First-principles data

When BaSrTi2O6 (Pm) (+2.4% biaxial strain in the (100) plane) is calculated with HSEsol, the calculated bandgap energy is 3.2 eV. Experimentally, Ba0.5Sr0.5TiO3 (alloy, Pm-3m) has an optical gap of 3.05 eV (film, spin-coated at 5500 rpm on Si, annealed at 850 C, Tauc plot from reflectance). When CaMn2Sb2 (P-3m1) (P = 2 GPa) is calculated with PBE, the calculated bandgap energy is 0.0 eV. We ran HSE06@PBE on RbLaAsCl (R3m) ((0001) in-plane biaxial strain of +1%) and found that its calculated bandgap energy is 2.7 eV. We ran r²SCAN+rVV10 on Sb2AlP3 (Cm) and found that its calculated bandgap energy is 0.0 eV. We ran AM05 on TiNb2MoN4 (P-3m1) and found that its calculated bandgap energy is 0.0 eV. We ran PBEsol on cubic perovskite lead(II) zirconate (P = 2 GPa) and found that its calculated bandgap energy is 2.4 eV. We ran PBE+D3 on Li3N (trilithium nitride) (P6/mmm) ((0001) in-plane biaxial strain of +2%) and found that its calculated bandgap energy is 1.1 eV. Experimentally, unstrained Li3N (hexagonal alpha-Li3N, P6/mmm) has a band gap of 2.18 eV (single crystal, optical measurement). When LaLuAl2O6 (I-42m) (+3% biaxial strain in the (001) plane, other dimensions held) is calculated with PBE, the calculated bandgap energy is 4.0 eV. We ran HSE06@PBE on AgNO3 (lunar caustic) (R-3c) (in the unit cell of NaNO3) and found that its calculated bandgap energy is 3.1 eV. We ran HSE06@PBE on MgCdSiGeO6 (R3) (+2.25% biaxial (0001) strain at constant perpendicular cell length) and found that its calculated bandgap energy is 4.0 eV. We ran LDA on Cu2ZnSnSTe3 (P1) (under uniaxial strain of -3.6% in the [001] direction, other dimensions fixed) and found that its calculated bandgap energy is 0.0 eV. When Hf2ZrNbO8 (Pmm2) (-1.2% biaxial strain in the (010) plane) is calculated with PBE, the calculated bandgap energy is 0.0 eV. We ran HSE06 on Pb2HfTiO6 (P4mm) and found that its calculated bandgap energy is 3.7 eV. When SrAl2HfO6 (P4/mmm) is calculated with HSE06@PBE, the calculated bandgap energy is 4.0 eV. We ran PBE on Mn2NiCd (P4/mmm) and found that its calculated bandgap energy is 0.0 eV. We ran HSE06 on chalcopyrite silver indium ditelluride and found that its calculated bandgap energy is 0.8 eV. Experimentally, AgInTe2 (I-42d) has a band gap of 1.03 eV. When Hf3ZrS4Se4 (P3m1) ((0001) in-plane biaxial strain of +0.8%) is calculated with HSE06@PBE, the calculated bandgap energy is 1.4 eV. We ran PBEsol on ZnSnPSb (I212121) (in the unit cell of ZnSnPAs) (remark: doubtful: the gap is so narrow that the bands may be crossed or inverted) and found that its calculated bandgap energy is 0.0 eV. We ran PBE on Hf2IrAgSn2 (R3m) and found that its calculated bandgap energy is 0.8 eV. We ran B3LYP on Cd2HgS3 (P3m1) and found that its calculated bandgap energy is 1.6 eV. We ran HSE06@PBE on AlTaO4 (aluminum orthotantalate) (I41md) ((001) in-plane biaxial strain of +1.5%) and found that its calculated bandgap energy is 4.7 eV. We ran MS2 on LaYSc2O6 (P4/mmm) and found that its calculated bandgap energy is 2.9 eV. When ZrPtSe4 (P2/c) ((100) in-plane biaxial strain of -0.5%) is calculated with r2SCAN, the calculated bandgap energy is 0.6 eV. We ran PBEsol+D3(BJ) on a sheet of AgI (silver monoiodide) and found that its calculated bandgap energy is 2.3 eV. When W3SnSe5Te3 (Pm) (uniaxial strain ε = -4.5% along [010]) is calculated with vdW-DF2, the calculated bandgap energy is 0.0 eV. When cubic trihafnium tetranitride ((111) in-plane biaxial strain of +2%) is calculated with SCAN, the calculated bandgap energy is 1.3 eV. As measured, unstrained Hf3N4 (cubic Th3P4 type, I-43d) has a band gap of 1.8 eV (nearly direct; spectroscopy combined with theory, soft X-ray spectroscopy). We ran SCAN on Sc3Ge2N3O4 (I-4m2) and found that its calculated bandgap energy is 1.7 eV. When Ni3Ag2Cu3Al4 (P3m1) (in the unit cell of Ni3Ag2Cu3In4) is calculated with PBEsol, the calculated bandgap energy is 0.0 eV. We ran vdW-DF-C09 on AgGaO2 (silver gallate) (P4/mmm) and found that its calculated bandgap energy is 0.0 eV. Measurements on AgGaO2 (3-layer polytype, R-3m) find a band gap of 2.5 eV (powder, diffuse reflectance). We ran PBEsol on HfTa4NbC6 (P3m1) (under uniaxial strain of +2.4% in the [11-20] direction, other dimensions fixed) and found that its calculated bandgap energy is 0.0 eV. When 2H-stannic sulfide ((0001) in-plane biaxial strain of -1.6%) is calculated with GW (G0W0@LDA), the calculated bandgap energy is 2.2 eV. Experiment gives SnS2 (P-3m1) a band gap of 2.22 eV (single crystal, n-type, grown by chlorine vapor transport). We ran GW (G0W0@LDA) on CsCl (Pm-3m) (-4.5% biaxial strain in the (110) plane, other dimensions held) and found that its calculated bandgap energy is 7.4 eV. When unstrained CsCl (CsCl type, Pm-3m) is measured, the band gap is 8.3 eV (mostly low-temperature values).